Hg3PO4Br (P213) by SevenNet-0+D3(BJ) (machine-learned potential) => average volume per atom 16.9 Å³ per atom
MnFePt6 intermetallic (P4/mmm) by SevenNet-l3i5 (machine-learned potential) => average volume per atom 14.8 Å³ per atom
ZnWF6 (zinc tungsten fluoride) (R-3) by PBEsol => average volume per atom 13.1 Å³ per atom
NiHg (Pm-3m) by rev-vdW-DF2 => average volume per atom 15.2 Å³ per atom; vs experiment: NiHg (P4/mmm): volume 13.99 Å³/atom (diffraction)
RuCoSi4 (ruthenium cobalt silicide) (R-3m), at 4 GPa by PBE => average volume per atom 13.7 Å³ per atom
Hf3SnO8 (hafnium tin oxide) (Cmmm) by PBE => average volume per atom 11.1 Å³ per atom
niggliite (PtSn), -2% uniaxial strain along [11-20] by optB88-vdW => average volume per atom 21.5 Å³ per atom; vs experiment: unstrained PtSn (P63/mmc): volume 19.91 Å³/atom (diffraction)
Y2HfGeO7 (Cm), +0.8% uniaxial strain along [010] by PBE => average volume per atom 15.5 Å³ per atom
Zr5VN6 (C2/m) by optB88-vdW => average volume per atom 11.8 Å³ per atom
La6PdNi12Ag4 (Im-3m) by PBE => average volume per atom 18.0 Å³ per atom
BaCd2CSe (P3m1), +2% biaxial strain in the (0001) plane by LDA => average volume per atom 22.9 Å³ per atom
SnCSi2O8 (C2), +1.5% biaxial strain in the (010) plane by CHGNet 0.3.0 (machine-learned potential) => average volume per atom 13.2 Å³ per atom
Ge13Si3 (Cm), -0.5% uniaxial strain along [010] by PBE => average volume per atom 23.2 Å³ per atom
Zn2GeSiN4 (P21), +1.5% biaxial strain in the (001) plane by PBEsol => average volume per atom 11.0 Å³ per atom
In2GeSiO7 (Cm), +3% biaxial strain in the (001) plane by PBE => average volume per atom 13.3 Å³ per atom
Ti2MoAlC2 (P63mc) by PET-OMAD-S (machine-learned potential) => average volume per atom 12.1 Å³ per atom
CeIrAs (cerium iridium arsenide) (P63/mmc) by PBEsol => average volume per atom 19.7 Å³ per atom
SnSi3 (R3m), -3% uniaxial strain along [0001] by PBE => average volume per atom 23.6 Å³ per atom
SnV2CGe2 (P3m1) by LDA => average volume per atom 16.2 Å³ per atom
rock-salt zirconium(III) nitride (Fm-3m) by r²SCAN => average volume per atom 12.1 Å³ per atom; vs experiment: volume 11.99 Å³/atom (diffraction)
Na2Li2CrO4 (Cmcm) by PBE+U => average volume per atom 11.9 Å³ per atom
zinc-blende Sn0.5Ge0.5, +3% biaxial strain in the (001) plane by LDA => average volume per atom 28.2 Å³ per atom
CsCl-type ruthenium monosilicide (Pm-3m), +3% biaxial strain in the (110) plane by PW91 => average volume per atom 13.2 Å³ per atom
Hf2TiO6 (hafnium titanium oxide) (P-3m1) by r²SCAN => average volume per atom 10.2 Å³ per atom
sphalerite-type cadmium(II) telluride by PBE => average volume per atom 36.3 Å³ per atom; vs experiment: volume 34.01 Å³/atom (diffraction)
cubic barium silicide by PBE => average volume per atom 25.8 Å³ per atom; vs experiment: BaSi2 (P-3m1): volume 25.20 Å³/atom (diffraction)
Na2CuCl3 (sodium copper chloride) (P-3m1) by PBEsol => average volume per atom 19.5 Å³ per atom
rock-salt scandium(III) nitride by MS2 => average volume per atom 11.4 Å³ per atom; vs experiment: volume 10.94 Å³/atom (diffraction)
ordered Cd0.5Hg0.5I2 (P-4m2) by PBE+D3(BJ) => average volume per atom 40.3 Å³ per atom
CaBi2Pb intermetallic (P4/mmm), +1% uniaxial strain along [100] by SevenNet-l3i5 (machine-learned potential) => average volume per atom 31.3 Å³ per atom
Ti4NbN5 (titanium niobium nitride) (C2/m), +2.25% biaxial strain in the (100) plane by PBE => average volume per atom 10.1 Å³ per atom
ThFe2H2 (thorium iron hydride) (P6/mmm) by PET-OMat-S (machine-learned potential) => average volume per atom 11.6 Å³ per atom